DFT (PBEsol) predicts that α-Sn (Fd-3m) has a volume per atom of 34.9 Å3/atom. In the lab, it shows a volume of 34.19 Å³/atom (diffraction).
RPBE gives rock-salt TiN (Fm-3m) (+2% uniaxial strain along [111]) a volume per atom of 9.9 Å3/atom. Measurements on unstrained TiN (Fm-3m) find a volume of 9.51 Å³/atom (diffraction).
rSCAN predicts that rhombohedral Ag1 Sb1 Te2 (R-3m, #166) has a volume per atom of 28.4 Å3/atom. Experiment gives Ag1 Sb1 Te2 (P4/mmm) a volume of 27.91 Å³/atom (293 K, diffraction).
PBE+D3 gives orthorhombic C1 Li1 (Immm, #71) (external pressure of 8 GPa) a volume per atom of 10.0 Å3/atom. Experimentally, C1 Li1 (Immm) at ambient pressure has a volume of 11.99 Å³/atom (diffraction).
DFT (PBE) predicts that tetragonal ordered In$_{0.5}$Al$_{0.5}$P (P-4m2, #115) (uniaxial strain ε = -2.4% along [100]) has a volume per atom of 23.2 Å3/atom.
DFT (PBE) predicts that tetragonal Ag1 Cu2 Ir1 (I-4m2, #119) has a volume per atom of 14.2 Å3/atom.
Stillinger-Weber (force field) gives orthorhombic Cd1 Se1 (Cmc2$_1$, #36) a volume per atom of 27.7 Å3/atom. In experiments on Cd1 Se1 (P63mc), the volume is 28.05 Å³/atom (diffraction).
DFT (PBE) gives rhombohedral ordered Hg$_{0.5}$Zn$_{0.5}$Se (R3m, #160) a volume per atom of 27.0 Å3/atom.
PBE+D3(BJ) gives NaLiBr2 (P4/mmm) a volume per atom of 23.0 Å3/atom.
DFT-LDA predicts that cubic Au1 Li2 Sn1 (F-43m, #216) has a volume per atom of 16.1 Å3/atom. Experimentally, Au1 Li2 Sn1 (F-43m) has a volume of 16.68 Å³/atom (diffraction).
rigid-ion Morse (force field) gives cubic Mg2 O4 Si1 (Fd-3m, #227) a volume per atom of 9.7 Å3/atom. As measured, it has a volume of 9.36 Å³/atom (diffraction).
DFT-LDA gives zinc-blende ZnSe (external pressure of 1 GPa) a volume per atom of 21.2 Å3/atom. Experiment gives ZnSe (F-43m) at ambient pressure a volume of 22.76 Å³/atom (diffraction).
DFT (PBEsol) gives rhombohedral GeTe a volume per atom of 26.1 Å3/atom. In the lab, GeTe (Fm-3m) shows a volume of 26.81 Å³/atom (diffraction).
PBE+D4 predicts that zinc-blende CdTe (F-43m) (+2.4% uniaxial strain along [110]) has a volume per atom of 34.8 Å3/atom. Measurements on unstrained CdTe (F-43m) find a volume of 34.01 Å³/atom (diffraction).
rSCAN predicts that tetragonal Ga1 N2 Y1 (P-4m2, #115) has a volume per atom of 14.7 Å3/atom.
PET-MAD-S 1.6 (machine-learned potential) gives rhombohedral Sb (R-3m, #166) (under biaxial strain of -1.5% in the (10-10) plane) a volume per atom of 31.1 Å3/atom. As measured, unstrained Sb (R-3m) has a volume of 29.96 Å³/atom (4 K, diffraction).
PET-OMAD-S (machine-learned potential) predicts that tetragonal H4 Lu1 Ti1 (P4/mmm, #123) has a volume per atom of 8.4 Å3/atom.
DFT (PBEsol) predicts that AlB2-type ZrB$_2$ (under biaxial strain of -1.6% in the (11-20) plane) has a volume per atom of 9.8 Å3/atom. Measurements on unstrained ZrB2 (P6/mmm) find a volume of 10.18 Å³/atom (diffraction).
DFT (PBEsol) predicts that rock-salt HfC (Fm-3m, #225) has a volume per atom of 12.2 Å3/atom.
DFT (PBE) predicts that tetragonal ordered HgSe$_{0.5}$S$_{0.5}$ (P-4m2, #115) has a volume per atom of 28.7 Å3/atom.
DFT (PBE) predicts that akimotoite (MgSiO$_3$) has a volume per atom of 9.1 Å3/atom. Experiment gives it a volume of 8.75 Å³/atom (diffraction).
DFT-LDA gives AlB2-type VB2 (P6/mmm) (at 5 GPa) a volume per atom of 7.4 Å3/atom. As measured, VB2 (P6/mmm) at ambient pressure has a volume of 7.82 Å³/atom (diffraction).
DFT (PBE) gives fcc Cu (external pressure of 1.5 GPa) a volume per atom of 11.8 Å3/atom. Measurements on Cu (Fm-3m) at ambient pressure find a volume of 11.81 Å³/atom (diffraction).
DFT (PBEsol) predicts that B2 CoAl (Pm-3m) (-0.8% biaxial strain in the (001) plane) has a volume per atom of 11.2 Å3/atom.
PBEsol+D3(BJ) gives Al2PSb (P-4m2) (+1.2% uniaxial strain along [110]) a volume per atom of 23.9 Å3/atom.
DFT (PBEsol) gives cubic CdS (F-43m, #216) a volume per atom of 24.7 Å3/atom. In experiments on it, the volume is 24.81 Å³/atom (diffraction).
vdW-DF2 predicts that NiAs-type SnCu has a volume per atom of 22.1 Å3/atom. Experiment gives SnCu (P63/mmc) a volume of 19.33 Å³/atom (diffraction).
DFT (PBEsol) gives orthorhombic PtSi (Pnma, #62) a volume per atom of 14.9 Å3/atom. In the lab, it shows a volume of 14.95 Å³/atom (diffraction).
DFT (PBEsol) gives c-BN (external pressure of 8 GPa) a volume per atom of 5.8 Å3/atom. In the lab, BN (F-43m) at ambient pressure shows a volume of 5.91 Å³/atom (diffraction).
SCAN gives zinc-blende InSb (F-43m, #216) a volume per atom of 34.7 Å3/atom. As measured, it has a volume of 33.98 Å³/atom (diffraction).
r2SCAN+D3(BJ) predicts that trigonal ordered Cd$_{0.5}$Hg$_{0.5}$S (P3m1, #156) has a volume per atom of 25.4 Å3/atom.
PET-MAD-S 1.6 (machine-learned potential) gives half-Heusler VFeSb (external pressure of 6 GPa) a volume per atom of 15.3 Å3/atom.